Computed values

HSE06 predicts that RhMgCsF6 (Imma, #74) has a computed direct band gap of 3.69 eV and a computed band gap with SOC of 3.60 eV. HSE06 predicts that WSnCaO6 (P-31c, #163) has a computed direct band gap of 4.23 eV, a computed band gap with SOC of 4.10 eV and a computed direct band gap with SOC of 4.19 eV. As measured, SnGaAgSe4 (tetragonal) has a band gap of 1.7 eV. HSE06 predicts that SnGaAgSe4 (I-4, #82) has a computed direct band gap of 1.83 eV, a computed band gap with SOC of 1.71 eV and a computed direct band gap with SOC of 1.71 eV. HSE06 gives SrHfP2O8 (P-3, #147) a computed direct band gap of 6.49 eV, a computed band gap with SOC of 6.36 eV and a computed direct band gap with SOC of 6.45 eV. HSE06 gives BiTi4S8 (C2) a computed direct band gap of 1.02 eV. HSE06 gives Fr2RbCmCl6 (Fm-3m, #225) a computed direct band gap of 5.70 eV and a computed band gap with SOC of 5.16 eV. HSE06 predicts that GaCoAg2F7 (Imma, #74) has a computed direct band gap of 2.90 eV. HSE06 gives Fr2SiS3 (C2/m, #12) a computed direct band gap of 4.01 eV, a computed band gap with SOC of 3.96 eV and a computed direct band gap with SOC of 3.99 eV. HSE06 predicts that FeGeO3 (C2/c) has a computed direct band gap of 1.93 eV. r2SCAN+rVV10 predicts that C9H6N12S4Zn4 (R3m, #160) has a computed direct band gap of 3.95 eV. HSE06 gives NpTl5S4 (C2/m, #12) a computed direct band gap of 0.72 eV. r2SCAN predicts that CoLiSe2 (P-3m1, #164) has a computed direct band gap of 0.98 eV. HSE06 predicts that NiFeSi2O6 (C2/c) has a computed direct band gap of 3.88 eV. HSE06 predicts that CaCo2O4 (Cmcm) has a computed direct band gap of 2.93 eV. r2SCAN gives HoB6O9(OH)3 (R3c) (remark: 4f levels left out) a computed direct band gap of 6.78 eV. HSE06 gives C18H16N2O2 (P-1) a computed direct band gap of 3.01 eV and a computed band gap with SOC of 2.98 eV. HSE06 gives Na2USnS4 (P2/m) a computed direct band gap of 1.89 eV. HSE06 gives Ga2Ca2GeO7 (P21, #4) a computed direct band gap of 5.09 eV and a computed band gap with SOC of 4.99 eV. Experimentally, NiSb2O6 (tetragonal trirutile, P42/mnm) has a band gap of 3.2 eV (powder, nanostructure, UV-vis absorption). GW (G0W0@r2SCAN) gives NiSb2O6 (P42/mnm) a computed direct band gap of 2.23 eV, a computed band gap with SOC of 2.21 eV, a QP weight at the VBM of 0.70 and a QP renormalization factor Z_CBM of 0.82. HSE06 predicts that KTiI3 (P1) has a computed direct band gap of 2.25 eV and a computed band gap with SOC of 2.24 eV. r2SCAN gives ZnTb2BaO5 (Pnma, #62) (remark: 4f levels left out) a computed direct band gap of 3.60 eV. HSE06 predicts that InAc2TbO6 (P21/c, #14) (remark: 4f levels left out) has a computed direct band gap of 5.46 eV, a computed band gap with SOC of 5.03 eV and a computed direct band gap with SOC of 5.39 eV. HSE06 predicts that Zr4Sr4O11 (P1, #1) has a computed direct band gap of 1.28 eV and a computed band gap with SOC of 1.14 eV. HSE06 gives C13H18N2O (P21, #4) a computed direct band gap of 4.87 eV and a computed band gap with SOC of 4.87 eV. HSE06 gives Ba2ScCl7 (P21) a computed direct band gap of 5.06 eV and a computed band gap with SOC of 5.06 eV. HSE06 predicts that BiTl3I4Br2 (C2, #5) has a computed direct band gap of 2.66 eV, a computed band gap with SOC of 1.77 eV and a computed direct band gap with SOC of 1.78 eV. HSE06 gives rubidium dichloroiodide (R-3m, #166) a computed direct band gap of 3.49 eV, a computed band gap with SOC of 3.03 eV and a computed direct band gap with SOC of 3.37 eV. HSE06 gives VAlCe2O6 (P21/c, #14) a computed direct band gap of 2.79 eV. HSE06 gives AuHgNa2Br6 (P1, #1) a computed direct band gap of 1.30 eV. HSE06 gives ScLiS2 (R-3m, #166) a computed direct band gap of 3.64 eV and a computed band gap with SOC of 2.49 eV. HSE06 predicts that WTm6O12 (R-3, #148) (remark: 4f levels left out) has a computed direct band gap of 4.55 eV, a computed band gap with SOC of 4.36 eV and a computed direct band gap with SOC of 4.44 eV. HSE06 gives HoLiNa2Cl6 (R3, #146) (remark: 4f levels left out) a computed direct band gap of 6.96 eV.